{"compound": "LuNiIn", "space_group": "P-62m", "method": "DFT-r2SCAN", "density [g/cm³]": 10.16, "energy above competing phases [meV/atom]": 6, "cohesive energy [eV/atom]": 4.32, "states at Fermi level [per eV per atom]": 0.74}
{"compound": "Ba2Se2S", "space_group": "I41md, #109", "method": "r2SCAN+rVV10", "calculated least direct gap [eV]": 0.93}
{"compound": "caesium nitrite", "space_group": "Cmcm, #63", "method": "r2SCAN+rVV10", "net moment [μB per atom]": 0.0}
{"compound": "Sr2SnF6", "space_group": "C2/m, #12", "method": "r2SCAN+rVV10", "energy of formation [eV per atom]": -3.7}
{"compound": "disodium hexafluorozirconate", "space_group": "C2/c, #15", "method": "DFT-r2SCAN", "net moment [μB per atom]": 0.0}
{"compound": "Si: silicon with 2 O and 1 Si added, structure fd5a9e", "method": "PBEsol", "energy from the start [eV]": -0.03}
{"compound": "B2 MgTl", "method": "DFT-PBEsol", "energy of formation [eV per atom]": -0.1, "observed": "formation enthalpy = -12 kcal/mol (298 K)"}
{"compound": "AcRh(1 0 0) surface", "space_group": "Fm-3m, #225", "method": "r2SCAN+rVV10", "surface energy [J/m²]": 0.9}
{"compound": "675 °C-annealed MoSe2 with a MoS2 content of 40% and tantalum doping of 10^20.7 cm⁻³ (growth conditions: 1100 °C, anion share 0.3, 10^−4 bar hydrogen)", "method": "r2SCAN", "remark": "hydrogen from H2 or its compound with the anion, whichever gives it the lower chemical potential", "log10 of the holes per cm³": 20.70, "log10 of the solubility per cm³": 20.95, "supersaturation [eV]": -0.180}
{"compound": "hexagonal delafossite copper scandium oxide", "method": "DFT-PBEsol", "energy of formation [eV per atom]": -2.4}
{"compound": "cesium hexabromotungstate(IV)", "space_group": "Fm-3m, #225", "method": "vdW-DF-cx", "density [g/cm³]": 5.19, "energy above competing phases [meV/atom]": -27}
{"compound": "Th2CN(10-17) surface", "space_group": "R-3m, #166", "method": "DFT-r2SCAN", "surface energy [J/m²]": 1.2}
{"compound": "PbSiO3", "space_group": "Pnma", "method": "DFT-r2SCAN", "volume [Å³ per atom]": 15, "observed": "PbSiO3 (P2/c): volume = 14.93 Å³/atom (diffraction)"}
{"compound": "KCuSe", "space_group": "P63/mmc, #194", "method": "DD-r2SCANH with spin-orbit coupling", "excess of the least direct gap over the band gap by DD-r2SCANH [eV]": 0.00}
{"compound": "NdNiRuAsP", "space_group": "P4/nmm, #129", "method": "DFT-r2SCAN", "density [g/cm³]": 8.30, "energy above competing phases [meV/atom]": 100, "states at Fermi level [per eV per atom]": 0.51}
{"compound": "Lu5Pd4", "space_group": "I4/mmm, #139", "method": "DFT-r2SCAN", "density [g/cm³]": 11.32, "energy above competing phases [meV/atom]": 32, "cohesive energy [eV/atom]": 5.05, "states at Fermi level [per eV per atom]": 0.66}